## RbLiS [P4/nmm]
HSE results
volume: 23.6 Å³ per atom
observed: volume 23.67 Å³/atom (diffraction)

## BaPtCl5 [P-4m2]
r²SCAN+D3 results
volume: 31.1 Å³ per atom

## K2TlGaTe4 [I-42m]
GGA-PBEsol results
volume: 32.5 Å³ per atom

## PbHgF6 [R-3]
r²SCAN+rVV10 results
volume: 15.3 Å³ per atom